* hexagonal niobium disilicide: BLYP calculated band gap 0.00 eV [measured: band gap = 0 eV (a metal, no gap)]
* Ca2NH (calcium nitride hydride) (P-3m1, No. 164), (10-10) facet, 15.0 Å thick layer: r2SCAN+D3(BJ) electron affinity 1.26 eV
* TaAs (tantalum arsenide) (I41md, No. 109): PET-OMAD-S (machine-learned potential) heat of formation -0.60 eV per atom
* ZrGeTe4 (Cmc21, No. 36), (110) facet, 7.7 Å thick layer: DFT-LDA electron affinity 4.44 eV
* intermetallic PtSn4 (Ccce, No. 68), (110) facet, 8.4 Å thick layer: DFT (PBE) density of states within about 0.2 eV of the Fermi energy 0.460 states/eV per atom
* indium gallium aluminum nitride (InGa2Al3N6) (P1, No. 1), Si_Ga (site 2 of 2), 1/4 substitution: LAK calculated maximum bandgap in the neighbourhood of the Fermi energy 2.318 eV, calculated energy gap between occupied and unoccupied states 0.000 eV
* GeSc2Te4 (I-4m2, No. 119): DFT-LDA heat of formation -0.85 eV per atom
* indium aluminum oxide (InAlO3) (P63/mmc, No. 194), Ge_Al, 1/6 substitution: PBE+D3(BJ) (remark: doubtful: it includes the strain energy of another functional's geometry) energy of substitution 4.92 eV
* molybdenum vanadium sulfide (MoVS4) (P-6m2, No. 187): PBE+D3(BJ) lattice constant a 3.145 Å, c-axis lattice parameter 11.81 Å
* CoPd3 (Pm-3m), (111) surface, 6.7 Å film: AM05 total magnetic moment per atom 0.76 μ_B/atom
* fcc palladium: DFT (PBEsol) (remark: doubtful) density of states within about 0.4 eV of the Fermi energy 1.584 states/eV per atom
* ordered Ge1.5Si1.5N4 (P31c, No. 159), Sb_Ge, 1/6 substitution: DFT (PBEsol) net spin magnetic moment per cell 0.983 Bohr magnetons, maximum site-projected spin moment 0.188 Bohr magnetons
* tantalum tungsten molybdenum carbide (Ta2WMoC4) (Amm2, No. 38), neutral V_C (next to 1 Mo, 3 Ta and 2 W), 24-atom simulation cell: r2SCAN meta-GGA density of states within about 0.4 eV of the Fermi energy 0.465 states/eV per atom
* rutile tin dioxide (P42/mnm, No. 136): HSEsol calculated direct band gap 2.731 eV [measured: band gap = 3.62 eV (rutile, 298 K)]
* CrCS (Pmn21, No. 31), (100) facet, 4.3 Å thick layer: DFT (PBEsol) ⟨d_NN⟩ 1.755 Å, shortest interatomic contact 1.685 Å
* GaAl3As4 (R3m), Pb substituting for Al (site 3 of 3), 1 in 12: DFT (PBEsol) (remark: doubtful: it includes the strain energy of another functional's geometry) energy of substitution 2.01 eV
* titanium niobium carbide (TiNbC2) (R-3m, No. 166), (11-20) facet, 6.2 Å thick layer: DFT (PBEsol) density of states within about 0.2 eV of the Fermi energy 0.556 states/eV per atom
* n = 2 Ruddlesden–Popper Ti2Sr3O7, N_O (site 3 of 3), 14.3% N substitution: DFT (PBE) lattice constant a 3.946 Å, c-axis lattice parameter 20.64 Å, mean dopant-site bond length (CN = 2) 2.020 Å, relative variation of the volume per atom 1.403 %
* ordered AlAs0.5Sb0.5 (P3m1, No. 156): rev-vdW-DF2 hole effective mass (harmonic mean over directions) 0.232 m0
* intermetallic YMnAl (P4/nmm, No. 129), (100) facet, 4.2 Å thick layer: DFT (PBEsol) (remark: doubtful) surface energy per unit area 1.47 J/m²
* titanium germanide (Ti5Ge3) (P63/mcm, No. 193), Mn_Ti (15-fold site), 1/20 substitution: DFT (PBEsol) lattice constant a 7.488 Å, c-axis lattice parameter 5.146 Å, mean dopant-site bond length (CN = 15) 2.994 Å, relative variation of the volume per atom -0.557 %
* indium gallium aluminum oxide (InGa2AlO6) (R3, No. 146), neutral H_i, 40-atom cell, μ_i = μ_i(pure element): MACE-MPA-0 (machine-learned potential) energy of formation 0.51 eV
* ordered MgTe0.25Se0.75 (R3m, No. 160), (11-20) facet, 10.8 Å thick layer: HSE06 hybrid DFT calculated band gap 2.99 eV
* cobalt nickel silicide (CoNi2Si6) (Immm, No. 71): DFT (PBEsol) lattice constant a 3.779 Å, lattice constant b 5.350 Å, c-axis lattice parameter 11.31 Å